Simulation summary

PBE run on Re2TiTa in No. 10 finished: ρ = 15.78 g cm⁻³, mean nearest-neighbor separation = 2.694 Å, lattice parameter a = 2.781 Å, lattice constant b = 4.386 Å, length of lattice vector c = 5.247 Å, conventional unit-cell parameter β = 98.78 degrees
PBEsol run on BeK4As2 in No. 166 finished: ρ = 2.228 g cm⁻³, mean nearest-neighbor separation = 2.800 Å, lattice parameter a = 5.623 Å, length of lattice vector c = 25.74 Å, average distance from the Be site to its 2 nearest neighbors = 2.077 Å [experiment: a = 5.681, c = 25.8 Å]
PBEsol run on Pt3PdSiGe3 in No. 6 finished: ρ = 12.33 g cm⁻³, mean nearest-neighbor separation = 2.469 Å, lattice parameter a = 5.696 Å, lattice constant b = 3.647 Å, length of lattice vector c = 6.078 Å, conventional unit-cell parameter β = 90.07 degrees
PBE run on GaAs finished: ρ = 5.062 g cm⁻³, mean nearest-neighbor separation = 2.488 Å, lattice parameter a = 5.747 Å, average distance from the As site to its 4 nearest neighbors = 2.488 Å [experiment: density 5.35 g/cm³ (zincblende, 300 K), a = 5.65 Å (300 K)]
r2SCAN run on Rh2NiO4 in No. 227 (remark: not the ground state) finished: ρ = 7.140 g cm⁻³, mean nearest-neighbor separation = 1.990 Å, lattice parameter a = 8.486 Å, average distance from the Ni site to its 4 nearest neighbors = 1.966 Å
PBEsol run on α-Fe finished: ρ = 8.428 g cm⁻³, mean nearest-neighbor separation = 2.427 Å, lattice parameter a = 2.802 Å, average distance from the Fe site to its 8 nearest neighbors = 2.427 Å [experiment: density 7.86 g/cm³ (bc cubic, 293 K), a = 2.86 Å (bcc, 298 K)]
PBEsol run on B1 CsCl finished: ρ = 3.420 g cm⁻³, mean nearest-neighbor separation = 3.445 Å, lattice parameter a = 6.889 Å, average distance from the Cl site to its 6 nearest neighbors = 3.445 Å [experiment: density 3.23 g/cm³ (halite type, high-temperature phase), a = 7.02 Å (β, rock salt, near transition point, 445 C)]
PBEsol run on Al3NAs2 in No. 119 finished: ρ = 3.827 g cm⁻³, mean nearest-neighbor separation = 2.213 Å, lattice parameter a = 3.741 Å, length of lattice vector c = 15.18 Å, average distance from the N site to its 4 nearest neighbors = 2.032 Å
PBEsol run on HgRb4P2 in No. 166 finished: ρ = 3.686 g cm⁻³, mean nearest-neighbor separation = 2.974 Å, lattice parameter a = 5.857 Å, length of lattice vector c = 27.50 Å, mean first-shell distance at the Rb site = 3.749 Å
PBE run on VNbCO in R3m finished: ρ = 6.749 g cm⁻³, mean nearest-neighbor separation = 2.102 Å, lattice parameter a = 3.071 Å, length of lattice vector c = 15.53 Å, average distance from the O site to its 6 nearest neighbors = 2.326 Å
PBE+D3(BJ) run on TaWS2Se2 in No. 187 finished: ρ = 8.416 g cm⁻³, mean nearest-neighbor separation = 2.502 Å, lattice parameter a = 3.283 Å, length of lattice vector c = 12.41 Å, average distance from the Ta site to its 6 nearest neighbors = 2.568 Å
PBEsol run on InGa5N6 in No. 8 finished: ρ = 6.315 g cm⁻³, mean nearest-neighbor separation = 1.957 Å, lattice parameter a = 11.96 Å, lattice constant b = 3.233 Å, length of lattice vector c = 7.720 Å, conventional unit-cell parameter β = 105.3 degrees
r2SCAN run on Sc5B2N7 in No. 160 finished: ρ = 3.335 g cm⁻³, mean nearest-neighbor separation = 1.876 Å, lattice parameter a = 3.268 Å, length of lattice vector c = 55.64 Å, average distance from the Sc site to its 4 nearest neighbors = 2.063 Å
PBE run on cubic InAgCs2Cl6 finished: ρ = 3.860 g cm⁻³, mean nearest-neighbor separation = 2.824 Å, lattice parameter a = 10.65 Å, average distance from the Cl site to its 2 nearest neighbors = 2.662 Å [experiment: a = 10.481 Å (cubic double perovskite (elpasolite), powder XRD)]
PBEsol run on CSi9 in No. 44 finished: ρ = 2.484 g cm⁻³, mean nearest-neighbor separation = 2.174 Å, lattice parameter a = 3.666 Å, lattice constant b = 18.57 Å, length of lattice vector c = 5.199 Å, average distance from the C site to its 4 nearest neighbors = 1.999 Å
PBEsol run on AgNaB2H8 in No. 156 finished: ρ = 1.995 g cm⁻³, mean nearest-neighbor separation = 1.373 Å, lattice parameter a = 4.357 Å, length of lattice vector c = 8.130 Å, average distance from the Na site to its 7 nearest neighbors = 2.227 Å
PBE run on ordered La5Ge1.5Si1.5 in No. 189 finished: ρ = 5.805 g cm⁻³, mean nearest-neighbor separation = 3.127 Å, lattice parameter a = 8.997 Å, length of lattice vector c = 6.902 Å, mean first-shell distance at the La site = 3.444 Å
PBE run on Ba4Se3O in No. 221 finished: ρ = 4.910 g cm⁻³, mean nearest-neighbor separation = 3.237 Å, lattice parameter a = 6.474 Å, average distance from the O site to its 6 nearest neighbors = 3.237 Å
PBEsol run on Pd2Si in No. 225, +1.5% biaxial strain in the (001) plane finished: ρ = 8.762 g cm⁻³, mean nearest-neighbor separation = 2.458 Å, shortest Pd–X distance (X in the first shell) = 2.458 Å, d_max from Pd to its first coordination shell = 2.458 Å, strain perpendicular to the (001) plane = -2.227 % [experiment: unstrained Pd2Si (P-62m): density 9.59 g/cm³]
PBEsol run on BaLiP in No. 187 finished: ρ = 3.933 g cm⁻³, mean nearest-neighbor separation = 2.809 Å, lattice parameter a = 4.380 Å, length of lattice vector c = 4.454 Å, average distance from the P site to its 3 nearest neighbors = 2.529 Å
PBE run on wurtzite BP finished: ρ = 2.954 g cm⁻³, mean nearest-neighbor separation = 1.963 Å, lattice parameter a = 3.198 Å, length of lattice vector c = 5.303 Å, average distance from the P site to its 4 nearest neighbors = 1.969 Å [experiment: BP (sphalerite, F-43m): density 2.9 g/cm³ (low-temperature form)]
PBE run on SnSiO4 in C2221 finished: ρ = 3.333 g cm⁻³, mean nearest-neighbor separation = 1.692 Å, lattice parameter a = 7.442 Å, lattice constant b = 7.450 Å, length of lattice vector c = 7.577 Å, average distance from the Sn site to its 4 nearest neighbors = 1.955 Å
PBEsol run on GeZrTi2O8 in No. 35 finished: ρ = 5.000 g cm⁻³, mean nearest-neighbor separation = 1.936 Å, lattice parameter a = 6.492 Å, lattice constant b = 6.571 Å, length of lattice vector c = 6.035 Å, average distance from the Ge site to its 6 nearest neighbors = 1.920 Å
PBEsol run on FeSr2TeO6 in No. 87 finished: ρ = 5.963 g cm⁻³, mean nearest-neighbor separation = 2.128 Å, lattice parameter a = 5.596 Å, length of lattice vector c = 8.086 Å, average distance from the Fe site to its 6 nearest neighbors = 2.016 Å
PBEsol run on HfGaP2F in No. 187 finished: ρ = 5.877 g cm⁻³, mean nearest-neighbor separation = 2.324 Å, lattice parameter a = 3.797 Å, length of lattice vector c = 7.448 Å, mean first-shell distance at the P site = 2.314 Å
LDA run on ZrGe in No. 225 finished: ρ = 7.048 g cm⁻³, mean nearest-neighbor separation = 2.683 Å, lattice parameter a = 5.365 Å, average distance from the Ge site to its 6 nearest neighbors = 2.683 Å
PBE run on GaCuCs2I6 in No. 225 finished: ρ = 4.968 g cm⁻³, mean nearest-neighbor separation = 3.116 Å, lattice parameter a = 11.58 Å, average distance from the Ga site to its 6 nearest neighbors = 2.924 Å
PBEsol run on ZrMoTi2Si4 in Pmmm finished: ρ = 5.455 g cm⁻³, mean nearest-neighbor separation = 2.575 Å, lattice parameter a = 3.581 Å, lattice constant b = 4.457 Å, length of lattice vector c = 7.538 Å, average distance from the Mo site to its 12 nearest neighbors = 2.824 Å
PBE run on Mg2ZrO4 in Fd-3m finished: ρ = 4.105 g cm⁻³, mean nearest-neighbor separation = 2.026 Å, lattice parameter a = 8.705 Å, average distance from the Zr site to its 4 nearest neighbors = 1.990 Å
PBEsol run on Zr2NbCN2 in Immm finished: ρ = 7.522 g cm⁻³, mean nearest-neighbor separation = 2.247 Å, lattice parameter a = 3.212 Å, lattice constant b = 4.495 Å, length of lattice vector c = 9.644 Å, average distance from the Zr site to its 6 nearest neighbors = 2.268 Å
PBEsol run on WCuBa2O6 in No. 123, P4/mmm order with 67% unlike pairs finished: ρ = 7.643 g cm⁻³, mean nearest-neighbor separation = 2.116 Å
PBE run on Pt2Ge in No. 194 finished: ρ = 16.03 g cm⁻³, mean nearest-neighbor separation = 2.595 Å, lattice parameter a = 4.238 Å, length of lattice vector c = 6.165 Å, mean first-shell distance at the Pt site = 2.869 Å